Simulation summary

When SrTiO3 (Pm-3m) is measured, the formation enthalpy is -1672.4 kJ/mol (298 K).
Task: estimate the PET-OMATPES (a learned potential that was trained on r²SCAN), at its own relaxed structure and not DFT's result for cubic SrTiO₃ (#221).
Answer: formation energy -3.4 eV per atom

Q: What does BLYP give for KEuGeS₄ (#4)?
A: The formation energy is -1.2 eV per atom.

Q: What does B3LYP give for Tl3CuNb2Se12 (P21/c) (remark: it relaxed far from the starting structure)?
A: The formation energy is -0.6 eV per atom.

Q: What does SCAN give for c-BAs?
A: The formation energy is -0.1 eV per atom.

When Cr3Si (Pm-3n) is measured, the formation enthalpy is -141.5 kJ/mol (298 K).
Q: What does vdW-DF2 give for A15 Cr₃Si?
A: The formation energy is -0.1 eV per atom.

Task: estimate the PBE0 result for SrMgSnSe₄ (#43).
Answer: formation energy -1.3 eV per atom

Measurements on Sb2Se3 (Pnma) find a formation enthalpy of -127.6 kJ/mol (orthorhombic, 298 K).
Q: What does PBEsol give for orthorhombic Sb₂Se₃ (#62)?
A: The formation energy is -0.3 eV per atom.

In the lab, LaBr3 (P63/m) shows a formation enthalpy of -218.7 kcal/mol.
Task: estimate the PBE result for hexagonal LaBr₃.
Answer: formation energy -2.0 eV per atom

In experiments on GaF3 (R-3c), the formation enthalpy is -1163 kJ/mol (hexagonal).
Task: estimate the vdW-DF3-opt2 result for α-GaF₃.
Answer: formation energy -2.7 eV per atom

Q: What does OFR2 give for Tl₄Nb₂S₁₁ (#2)?
A: The formation energy is -0.6 eV per atom.

Q: What does r2SCAN give for tetragonal CsAuBr3 perovskite (I4/mmm)?
A: The formation energy is -1.0 eV per atom.

Experiment gives Tl2O (R-3m) a formation enthalpy of -179 kJ/mol.
Task: estimate the LAK result for Tl₂O (#166).
Answer: formation energy -0.8 eV per atom

Measurements on Cu2GeS3 (Cc) find a formation enthalpy of -214 kJ/mol (by electromotive force measurements).
Task: estimate the MS2 result for monoclinic Cu₂GeS₃.
Answer: formation energy -0.3 eV per atom

Experiment gives FeO (Fm-3m) a formation enthalpy of -272 kJ/mol.
Q: What does RPBE give for rock-salt FeO?
A: The formation energy is -0.8 eV per atom.

In experiments on RbF (Fm-3m), the formation enthalpy is -131.9 kcal/mol (298 K).
Task: estimate the PET-MAD (a learned potential that was trained on r²SCAN), at its own relaxed structure and not DFT's result for B1 RbF.
Answer: formation energy -2.9 eV per atom

Q: What does LAK give for Ca4GdO(BO3)3 (Cm)?
A: The formation energy is -3.2 eV per atom.

When NdFeO3 (Pnma) is measured, the formation enthalpy is -1362 kJ/mol (298.15 K).
Q: What does LAK give for neodymium orthoferrite (NdFeO₃)?
A: The formation energy is -2.8 eV per atom.

Q: What does r²SCAN+D3 give for BaMn₂Sb₂ (#139) (remark: D3 may have made this false)?
A: The formation energy is -0.8 eV per atom.

Task: estimate the B3LYP result for half-Heusler MnPtSn (F-43m).
Answer: formation energy -0.6 eV per atom

When Co2FeGe (Fm-3m) is measured, the formation enthalpy is -46 kJ/mol, or -0.12 eV per atom (give or take 0.022, at 298 K, by direct synthesis calorimetry).
Q: What does PBE give for Heusler Co₂FeGe (#225)?
A: The formation energy is -0.2 eV per atom.

Q: What does vdW-DF2 give for C15 HfV₂ (#227)?
A: The formation energy is 0.0 eV per atom.

Q: What does revPBE give for Gd₃Ga₅O₁₂ (#230)?
A: The formation energy is -2.3 eV per atom.

Task: estimate the vdW-DF-cx result for PrLuSe3 (Cmcm).
Answer: formation energy -1.9 eV per atom

Measurements on BeH2 (amorphous) find a formation enthalpy of -19 kJ/mol.
Task: estimate the PBEsol result for α-BeH2 (Ibam).
Answer: formation energy -0.1 eV per atom